| compound | symmetry | case | measured | method | remark | result |
|---|---|---|---|---|---|---|
| Mo<sub>2</sub>NbSe<sub>4</sub> | C2/m | - | - | SevenNet-l3i5 (machine-learned potential) | - | bulk modulus 71 GPa |
| Bi<sub>5</sub>Sb<sub>3</sub>Se<sub>12</sub> | Pm | +1.8% shear strain between [100] and [010] | - | r2SCAN+rVV10 | - | electron effective mass 0.36 m_e |
| B<sub>2</sub>AlP<sub>2</sub>As | P3m1 | +2.4% uniaxial strain along [0001] | - | DFT (PBE) | without LO-TO splitting | highest zone-center phonon 709 cm-1 |
| Pd<sub>2</sub>Ge | P6<sub>3</sub>/mmc | - | - | r2SCAN meta-GGA | - | density of states within about 0.2 eV of the Fermi level 0.484 states/eV per atom |
| GaInAs<sub>2</sub> | P3m1 | - | - | DFT (PBEsol) | - | volume 25.4 Å³/atom |
| Ge<sub>2</sub>SbGaTe<sub>5</sub> | P3m1 | +1% biaxial strain in the (0001) plane | - | DFT-LDA | doubtful | density of states within about 0.2 eV of the Fermi level 0.259 states/eV per atom |
| GeSi<sub>3</sub>C<sub>3</sub>Sn | P3m1 | +2% biaxial strain in the (0001) plane | - | rev-vdW-DF2 | - | volume 14.8 Å³/atom |
| NbTa<sub>2</sub>K<sub>3</sub>O<sub>9</sub> | P4/mmm | +2.25% shear strain between [100] and [001] | - | SevenNet-l3i5 (machine-learned potential) | without LO-TO splitting | highest zone-center phonon 786 cm-1 |
| C3Si2 | R3m | -3% biaxial strain in the (11-20) plane | - | DFT-LDA | - | volume 9.0 Å³/atom |
| AgBeAs | P63/mmc | - | - | PET-MAD-S 1.6 (machine-learned potential) | - | formation energy 0.09 eV/atom |
| SnSi<sub>2</sub>CGe<sub>2</sub> | P3m1 | - | - | r2SCAN meta-GGA | - | volume 19.6 Å³/atom |
| HfZrSe4 | P-4m2 | at 3 GPa | - | DFT (PBEsol) | - | lattice constant a 4.529 Å; lattice constant c 6.539 Å; density 7.249 g/cm³; mean distance to the nearest neighbour 2.643 Å; shortest distance from Se to its first shell of neighbours 2.637 Å; longest distance from Se to its first shell of neighbours 3.291 Å |
| BiNaS<sub>2</sub> | R-3m | +3% uniaxial strain along [11-20] | BiNaS2 (alloy, Fm-3m): band gap 1.4 eV (nanostructure, optical absorption) | GW (G0W0@PBE) | - | calculated smallest direct gap 2.181 eV |
| Ni<sub>2</sub>CoB<sub>3</sub> | Cmcm | - | - | MACE-MPA-0 (machine-learned potential) | - | formation energy -0.27 eV/atom |
| Sr2FeMoO6 | Fm-3m | at 2 GPa | Sr2FeMoO6 (double perovskite, Fm-3m) at ambient pressure: a = 7.888 Å; Sr2FeMoO6 (double perovskite, P4/mmm) at ambient pressure: density 5714 kg/m³, or 5.714 g/cm³ | DFT (PBEsol) | doubtful | lattice constant a 7.825 Å; density 5.864 g/cm³; mean distance from the Fe site to its 6 nearest neighbours 1.992 Å |
| AlGa<sub>3</sub>In<sub>2</sub>P<sub>6</sub> | Cm | - | - | DFT-LDA | - | volume 19.6 Å³/atom |
| Al<sub>9</sub>WTaTi | Fmm2 | - | - | DFT (PBE) | - | calculated band gap 0.00 eV |
| V<sub>2</sub>Nb<sub>3</sub>TaC<sub>6</sub> | C2/m | -0.8% uniaxial strain along [010] | - | DFT (PBEsol) | - | calculated band gap 0.00 eV |
| CSi<sub>7</sub> | P-4m2 | - | - | DFT (PBE) | - | density of states within about 0.2 eV of the Fermi level 0.039 states/eV per atom |
| GaInSc<sub>2</sub>O<sub>6</sub> | R32 | R32 order with 100% unlike pairs | - | SevenNet-0 (machine-learned potential) | - | transverse speed of sound in a polycrystal 3.431 km/s; elastic Debye temperature 503.3 K |
| WZr<sub>2</sub>SnS<sub>8</sub> | P3m1 | - | - | PBE+SOC | - | calculated band gap 0.00 eV |
| HgCd<sub>3</sub>S<sub>4</sub> | P-43m | - | - | DFT-LDA | - | shear modulus (Hill average) 17.75 GPa; Young's modulus (Hill average) 48.79 GPa; elastic constant C11 77.60 GPa; elastic constant C12 57.99 GPa; elastic constant C44 26.41 GPa |
| GdB<sub>6</sub> | Pm-3m | - | - | DFT (PBEsol) | - | magnetic moment 0.96 μB/atom |
| ZrHf<sub>3</sub>O<sub>8</sub> | P-42m | +1% biaxial strain in the (001) plane | - | PW91 | doubtful | hole mass (harmonic mean over directions) 1.548 m_e |
| GaInSe<sub>2</sub> | - | 2D slab, +1.5% biaxial strain in its plane | - | r2SCAN meta-GGA | - | electron effective mass 0.17 m_e |
| AlVO<sub>3</sub> | R32 | +0.5% biaxial strain in the (0001) plane | - | AM05 | - | spin polarisation near the Fermi level 99.98 %; largest spin moment on one atom 1.825 μB |
| Cr<sub>2</sub>AgK<sub>3</sub>O<sub>8</sub> | P-3m1 | - | - | DFT (PBE) | doubtful | electron effective mass 2.64 m_e |
| Cu<sub>5</sub>Ge<sub>2</sub> | R-3m | -3.6% biaxial strain in the (0001) plane | - | DFT (PBE) | - | volume 13.5 Å³/atom |
| MnS | Cmc21 | - | - | LAK | - | magnetic moment 0.00 μB/atom |
| HgCd<sub>4</sub>Te<sub>5</sub> | I-4 | - | - | Stillinger-Weber (force field) | - | volume 33.9 Å³/atom |
| Ti<sub>2</sub>SrBaO<sub>6</sub> | P4/mmm | +4.5% shear strain between [110] and [001] | - | vdW-DF-cx | doubtful: the result may have an error that comes from the set-up or the analysis | electron effective mass 0.56 m_e |
| Pb<sub>3</sub>La<sub>5</sub> | P6<sub>3</sub>/mcm | - | - | r2SCAN meta-GGA | - | density of states within about 0.4 eV of the Fermi level 0.880 states/eV per atom |